First-principles data

r²SCAN+rVV10 run on Be₂NF (Pmmn) finished: volume = 7.5 Å³/atom
hybrid DFT (HSE06) run on ordered ZrI₀.₅Br₁.₅ (P2₁/m) finished: calculated band gap = 0.81 eV
r²SCAN+U run on LiNiScV₂O₈ (Cm) finished: formation energy = -2.54 eV/atom
r²SCAN+rVV10 run on CaBiO₂Cl (P2₁/m) finished: density = 5.42 g/cm³, energy above competing phases = -67 meV/atom, cohesive energy = 4.64 eV/atom
r²SCAN+rVV10 run on CaBiOCl₃ (Cmmm) finished: density = 4.35 g/cm³, cohesive energy = 3.85 eV/atom
DFT (r2SCAN) run on NbNiOs₂ (Cmcm) finished: magnetic moment = 0.00 μB/atom
DFT (PBE) run on Mn₅Rh₇Te₂ (R3̄m) finished: formation energy = -0.15 eV/atom
DFT (r2SCAN) run on SrCdSbH (P4/nmm) finished: electronic permittivity by r2SCAN = 10.02
DFT (r2SCAN) run on Lu₄Zr₃O₁₂ (R3) finished: volume = 12.6 Å³/atom
r²SCAN+rVV10 run on GeF₂ (germanium(II) fluoride) (P2₁2₁2₁) finished: shear modulus = 12 GPa, Young's modulus = 29 GPa
DFT (r2SCAN) run on NbGaSi (P3212) finished: magnetic moment = 0.00 μB/atom
HSEsol run on Rb2SnAs2S6 (P-3) finished: magnetic moment = 0.00 μB/atom
DFT (r2SCAN) run on Li₃TiCl₆ (C2/m) finished: largest atomic moment = 0.82 μB, magnetisation = 0.00 T, lead of parallel spins over the best other order = 0.0 meV per magnetic atom
DFT (PBE) run on LaIrSi (P2₁3) finished: bulk modulus = 111 GPa
DFT (r2SCAN) run on vuorelainenite (MnV₂O₄) finished: volume = 10.8 Å³/atom [experimental value: volume 11.04 Å³/atom (diffraction)]
r²SCANh run on MnF₄ (manganese(IV) fluoride) (I4₁md) finished: largest atomic moment = 2.36 μB, magnetisation = 0.62 T, lead of parallel spins over the best other order = 1 meV per magnetic atom
r²SCAN, from the elastic constants run on zircon-type yttrium orthophosphate finished: longitudinal sound speed of a polycrystal = 7.46 km/s, shear sound speed of a polycrystal = 3.92 km/s, Debye temperature from the elastic constants = 555 K
r²SCAN+U run on Li₅Fe₃O₈ (P1) finished: density = 3.96 g/cm³, energy above competing phases = 18 meV/atom
r²SCAN+U run on Na₃Mo₂Br₉ (Cm) finished: largest atomic moment = 2.31 μB, magnetisation = 0.00 T, lead of parallel spins over the best other order = -37 meV per magnetic atom
r²SCAN+U run on CaCo₄O₅ (Cmc2₁) finished: formation energy = -1.59 eV/atom
DFT (r2SCAN) run on CoNi14In7 (Amm2) finished: magnetic moment = 0.00 μB/atom
r²SCAN+U+rVV10 run on FeF₄ (iron(IV) fluoride) (I4/m) finished: formation energy = -2.04 eV/atom
DFT (r2SCAN) run on La₆OsCd₂ (Immm) finished: calculated band gap = 0.00 eV
PBEsol+U+V run on Nb₂O₃I₄ (P2₁/m), element: Nb finished: mean U by linear response = 4.03 eV, mean V to the ligands by linear response = 0.74 eV, d share of the valence-band top by PBEsol+U+V = 8 %
DFT (PBE) run on Y₂Ir₃PtGa₄ (P4̄m2) finished: shear modulus = 31.5 GPa, Young's modulus = 88 GPa
r²SCAN+rVV10 run on KCuFeSe₂ (Cccm) finished: calculated least direct gap = 0.76 eV
r²SCAN+rVV10 run on CsCu₃S₄ (P6/mmm) (remark: the magnetic order is undecided) finished: magnetic moment = 0.00 μB/atom
r²SCAN+rVV10 run on RbCdAs (P4/nmm) finished: density = 5.24 g/cm³, energy above competing phases = -97 meV/atom, cohesive energy = 2.28 eV/atom
HSE06 with spin-orbit coupling run on NaBiTe₂ (R3̄m) finished: excess of the least direct gap over the band gap by HSE06 with spin-orbit coupling = 0.09 eV, narrowing of HSE06's band gap by spin-orbit coupling = 0.85 eV
r²SCAN+U run on Li3Fe2O5 (P-1) finished: volume = 8.7 Å³/atom
r²SCAN+rVV10 run on Na₂PbCl₄ (I4/mmm) finished: volume = 26.3 Å³/atom
DFT (r2SCAN) run on AgBaF₆ (C2/m) finished: density = 5.00 g/cm³, energy above competing phases = -43 meV/atom, cohesive energy = 3.53 eV/atom